Computed values

* TiW7Si13N28 [R3]: DFT-r2SCAN volume 10.7 A^3/atom
* Ca₂La₂Mn₂O₉ [P321]: DFT-HSE06 volume 12.8 A^3/atom
* La₂Cu₂Pb [Cmmm]: DFT-r2SCAN magnetization M 0.00 μ_B/atom
* RbRu2O6 [P-31m]: DFT-r2SCAN E_f -1.19 eV per atom
* SrSi₄O₉ [C2]: DFT-HSE06 calculated min. direct gap 6.61 eV
* AgBSe2 [I-42d]: DFT-HSE06 calculated band gap 2.56 eV
* delafossite AgFeO2 [R-3m], neutral O vacancy: r2SCAN+U vacancy-induced change in total magnetic moment 0.00 Bohr magnetons
* Be₃GePN₅ [C2], (113̄) surface: DFT-r2SCAN (remark: may be polar) surface energy per unit area 2.73 J/m²
* NaGdZn₆V₁₆O₄₈ [C2], (201̄) surface: DFT-r2SCAN surface energy per unit area 0.54 J/m²
* Sr2Th3Ge3C [P63/mcm], (0001) surface: DFT-r2SCAN WF 2.43 eV
* Ca7AgW8O32 [P-4]: r2SCAN+U+rVV10 (remark: the magnetic order is undecided) magnetization M 0.02 μ_B/atom
* Sr2La3In2TaO12 [P-1], (001) surface: DFT-r2SCAN surface energy per unit area 0.92 J/m²
* monoclinic zirconia [P2₁/c], (111̄) surface: DFT-r2SCAN r2SCAN molecular adsorption energy of H₂ -0.13 eV
* LiZrIrSi [F4̄3m]: DFT-PBEsol volume 14.5 A^3/atom
* Mg₄Ta₅C₈ [Immm]: a learned potential, on a structure that the potential relaxed and DFT didn't MLIP-relaxed volume (no DFT relaxation) 11.92 A^3/atom, formation energy from a machine-learning potential on its own relaxed structure without DFT relaxation -0.258 eV per atom, machine-learned force field energy above the hull of competing phases (MLFF-optimised geometry, not optimised by DFT) 176 meV/atom
* Mn₄Ni₇Ge₆ [Im3̄m]: DFT-r2SCAN calculated band gap 0.00 eV
* ScAlGe₃O₉ [P1̄]: DFT-r2SCAN volume 9.8 A^3/atom
* mercury(II) molybdate [I4₁/a]: r2SCAN+U E_f -1.45 eV per atom
* Rb₂Y₃BO₄N₂ [P6₃/mmc]: PBEsol ΔSCF, scaled to measurement estimated lowest 4f→5d absorption energy of Ce³⁺ 2.40 eV
* calcium indium sulfide [R3̄m], (0001) surface: r2SCAN+rVV10 valence band maximum below the vacuum level 5.91 eV
* CaAg2MgF6 [P21/c]: r2SCAN+rVV10 volume 13.2 A^3/atom
* MgHPO₃·H₂O [Ama2]: r2SCAN+U+rVV10 density 2.34 g/cm³
* Mg₁₀Hg₂B₁₈O₃₉ [Cm]: r2SCAN+U, scaled to measurement Mn²⁺ emission energy (r2SCAN+U) 2.33 eV
* La₁₃Ga₁₂ [Immm], non-spin-polarized: r2SCAN+rVV10 E_f -0.55 eV per atom